We ran LDA on GaInSb2 (P3m1) (biaxial ε∥ = -2%, (0001) plane) and found that its cell length a is 4.321 Å, its cell parameter along the c axis is 7.367 Å, its density is 5.966 g cm⁻³, its nearest-neighbor distance averaged over all atoms is 2.653 Å, its shortest Sb nearest-neighbour distance is 2.624 Å and its first-shell Sb bond distance (max.) is 2.789 Å. When a sheet of Hf3S5Se is calculated with PBEsol, the cell length a is 6.250 Å, the nearest-neighbor distance averaged over all atoms is 2.539 Å, the vertical height h between the lowest and highest atoms is 3.059 Å, the shortest Se nearest-neighbour distance is 2.661 Å and the first-shell Se bond distance (max.) is 2.661 Å. When SnGe3Se4 (C2/m) (biaxial ε∥ = +0.5%, (001) plane) is calculated with r²SCAN, the cell length a is 13.47 Å, the unit cell dimension b is 4.055 Å, the cell parameter along the c axis is 7.060 Å, the density is 5.711 g cm⁻³, the nearest-neighbor distance averaged over all atoms is 2.752 Å and the shortest Sn nearest-neighbour distance is 2.957 Å. When SnPbSSe (Pm) (-0.75% uniaxial strain parallel to [010]) is calculated with rev-vdW-DF2, the cell length a is 4.386 Å, the unit cell dimension b is 4.168 Å, the cell parameter along the c axis is 11.73 Å, the density is 6.769 g cm⁻³, the nearest-neighbor distance averaged over all atoms is 2.736 Å and the shortest Sn nearest-neighbour distance is 2.590 Å. We ran rev-vdW-DF2 on GeSi6C7 (R3m) (1.5 GPa) and found that its cell length a is 2.832 Å, its cell parameter along the c axis is 66.49 Å, its density is 3.507 g cm⁻³, its nearest-neighbor distance averaged over all atoms is 1.784 Å, its shortest Si nearest-neighbour distance is 1.789 Å and its first-shell Si bond distance (max.) is 2.380 Å. When Nb2WMoS8 (Pmm2) (biaxial ε∥ = +1%, (010) plane) is calculated with r2SCAN+D3(BJ), the cell length a is 3.292 Å, the unit cell dimension b is 12.15 Å, the cell parameter along the c axis is 5.706 Å, the density is 5.253 g cm⁻³, the nearest-neighbor distance averaged over all atoms is 2.424 Å and the shortest W nearest-neighbour distance is 2.408 Å. When Cu2FeSnS4 (I-42m) (+3% uniaxial strain along [110]) is calculated with PBE, the cell length a is 5.568 Å, the cell parameter along the c axis is 10.54 Å, the density is 4.373 g cm⁻³, the nearest-neighbor distance averaged over all atoms is 2.337 Å, the shortest S nearest-neighbour distance is 2.305 Å and the first-shell S bond distance (max.) is 2.528 Å. Experimentally, unstrained Cu2FeSnS4 (stannite, I-42m) has a = 5.47, c = 10.74 Å and a density of 4.437 g/cm³ (calculated from X-ray cell). When KY2CuS4 (Cmcm) (biaxial ε∥ = -0.5%, (001) plane) is calculated with PBEsol, the cell length a is 3.880 Å, the unit cell dimension b is 13.26 Å, the cell parameter along the c axis is 13.56 Å, the density is 3.893 g cm⁻³, the nearest-neighbor distance averaged over all atoms is 2.549 Å and the shortest K nearest-neighbour distance is 3.046 Å. Experiment gives KY2CuS4 (Cmcm) a = 3.947, b = 13.345, c = 13.668 Å (153 K, X-ray diffraction, on the paper's own axes).